Computed values

Task: estimate the r²SCAN result for SrFeSi (P4/nmm) (no spin).
Answer: ρ 3.97 g/cc, E<sub>coh</sub> per atom 3.91 eV/atom and DOS at E<sub>F</sub> 0.483 per eV per atom

Task: estimate the r2SCAN+rVV10 result for tetragonal Hg<sub>2</sub>K<sub>4</sub>PoSe (I4<sub>1</sub>/amd, tetragonal).
Answer: magnetic moment 0.00 Bohr magnetons per atom

Q: What does r²SCAN give for orthorhombic HfO<sub>5</sub>TiZn (Pmma, orthorhombic)?
A: The ρ is 6.22 g/cc, the decomposition energy (negative if stable) is 70 meV per atom and the E<sub>coh</sub> per atom is 6.36 eV/atom.

Task: estimate the LDA result for a (201)-oriented surface of pyrite-type nickel diphosphide (without spin polarization).
Answer: surface energy 1.80 J m-2

Task: estimate the r²SCAN result for DyRuSi2 (P21/m).
Answer: average volume per atom 17.5 Å³ per atom

Task: estimate the r2SCANh result for cubic CaLu<sub>2</sub>O<sub>4</sub> (Fd-3m, cubic).
Answer: ΔH<sub>f</sub> -3.65 eV/atom

Q: What does r²SCAN give for Zn4AlAsS4 (Cmc21)?
A: The ρ is 4.03 g/cc and the E<sub>coh</sub> per atom is 3.31 eV/atom.

Q: What does r2SCAN+rVV10 give for a (11-23)-oriented surface of hexagonal B<sub>4</sub>TbY (P6/mmm, hexagonal)?
A: The surface energy is 2.20 J m-2.

Q: What does r²SCAN give for tetragonal Bi<sub>2</sub>CuPb<sub>2</sub> (P4bm, tetragonal)?
A: The ρ is 10.70 g/cc, the decomposition energy (negative if stable) is 109 meV per atom, the E<sub>coh</sub> per atom is 2.71 eV/atom and the DOS at E<sub>F</sub> is 0.47 per eV per atom.

Q: What does r²SCAN give for CdTiO3 (Pna21)?
A: The ΔH<sub>f</sub> is -2.52 eV/atom.
In experiments on CdTiO3 (hexagonal, R-3), the formation enthalpy is -1186.6 kJ/mol (298 K).

Task: estimate the r²SCAN result for a neutral palladium vacancy defect in hexagonal Pd<sub>3</sub>Zr (P6<sub>3</sub>/mmc, hexagonal) (under palladium-rich conditions).
Answer: energy of formation 2.14 eV

Task: estimate the r²SCAN result for a (001)-oriented surface of tetragonal SnTiW<sub>2</sub> (P4/nmm, tetragonal).
Answer: workfunction 4.36 eV

Task: estimate the r²SCAN result for Y2IrSi (Amm2).
Answer: ρ 7.52 g/cc, decomposition energy (negative if stable) 44 meV per atom, E<sub>coh</sub> per atom 5.94 eV/atom and DOS at E<sub>F</sub> 0.57 per eV per atom

Q: What does r²SCAN give for orthorhombic CoSn<sub>3</sub> (Cmce, orthorhombic)?
A: The shear modulus G is 47 GPa and the Young's modulus is 109 GPa.
Measurements on CoSn3 (phase not stated) find a Young's modulus of 98.5 GPa.

Task: estimate the r2SCAN+U result for orthorhombic CuO<sub>4</sub>VZn (Imma, orthorhombic).
Answer: shear modulus G 58 GPa and Young's modulus 158 GPa

Task: estimate the r²SCAN result for Ni33O32 (P-42m).
Answer: magnetic moment 0.00 Bohr magnetons per atom

Task: estimate the r2SCAN+D3, for its lowest face result for PtS2 (P-3m1).
Answer: E<sub>surf</sub> 0.23 J m-2 and ionization potential of the surface 5.94 eV

Task: estimate the r2SCAN0 result for tetragonal BCa<sub>2</sub>HN<sub>2</sub> (I4/mmm, tetragonal).
Answer: ΔH<sub>f</sub> -0.91 eV/atom

Task: estimate the HSE06, as a correction to r2SCAN+rVV10 result for the (010) surface of TaVO2F6 (Amm2).
Answer: IP (HSE06) 11.00 eV and E<sub>vac</sub> − E<sub>CBM</sub> (HSE06, most stable face) 6.86 eV

Task: estimate the r2SCAN+rVV10 result for BaRhIn (P21/c).
Answer: ΔH<sub>f</sub> -0.48 eV/atom

Task: estimate the r²SCAN result for triclinic O<sub>5</sub>SbV (P-1, triclinic).
Answer: average volume per atom 14.4 Å³ per atom

Task: estimate the HSE06 result for tetragonal BeO<sub>2</sub>Zn (P4<sub>1</sub>2<sub>1</sub>2, tetragonal).
Answer: average volume per atom 9.3 Å³ per atom

Task: estimate the r2SCAN+rVV10 result for hexagonal La<sub>2</sub>RbTe<sub>3</sub> (P6<sub>3</sub>/mmc, hexagonal).
Answer: magnetic moment 0.00 Bohr magnetons per atom

Q: What does r2SCAN+rVV10 give for a (001)-oriented surface of monoclinic SbTe<sub>5</sub> (P2/m, monoclinic)?
A: The workfunction is 4.76 eV.

Task: estimate the r2SCAN+rVV10 result for a (001)-oriented surface of tetragonal Ag<sub>4</sub>Mg<sub>2</sub>PbS<sub>8</sub>Sn (P-4, tetragonal) (remark: may be polar).
Answer: surface energy 0.60 J m-2

Task: estimate the r²SCAN result for TaW3N6 (P63/mcm).
Answer: ρ 12.14 g/cc, decomposition energy (negative if stable) -30 meV per atom, E<sub>coh</sub> per atom 6.84 eV/atom and DOS at E<sub>F</sub> 0.15 per eV per atom

Task: estimate the a Pourbaix diagram (r2SCAN, with tabulated energies of ions and oxides) result for orthorhombic CuMn<sub>2</sub>Pt<sub>5</sub> (Cmmm, orthorhombic) (pH: 0).
Answer: aqueous decomposition free energy ΔG<sub>pbx</sub> at 0.7 V and pH 0 0.68 eV/atom, fraction of non-O, non-H atoms dissolved or released as gas at pH 0 and 0.7 V 38 % and Pilling–Bedworth ratio for the O-containing solids formed at pH 0 and 0.7 V 0.0

Q: What does r2SCAN+rVV10 give for CsTa24Si6Te24 (P4/m)?
A: The shear modulus G is 13 GPa and the Young's modulus is 34 GPa.

Task: estimate the r²SCAN result for orthorhombic IrO<sub>6</sub>Sn<sub>2</sub> (Cmmm, orthorhombic).
Answer: bulk modulus 230 GPa

Q: What does r²SCAN give for hexagonal CuLuSe<sub>2</sub> (P6<sub>3</sub>mc, hexagonal)?
A: The computed minimum direct band gap is 1.76 eV.

Q: What does r2SCAN+rVV10 give for orthorhombic Ag<sub>2</sub>BaSiTe<sub>4</sub> (I222, orthorhombic)?
A: The ρ is 5.88 g/cc, the decomposition energy (negative if stable) is 16 meV per atom and the E<sub>coh</sub> per atom is 3.54 eV/atom.

Q: What does PBEsol give for trigonal Al<sub>2</sub>Ca<sub>2</sub>CuSi<sub>3</sub> (P3m1, trigonal)?
A: The average formation energy E<sub>f</sub> for a vacancy set is 1.43 eV.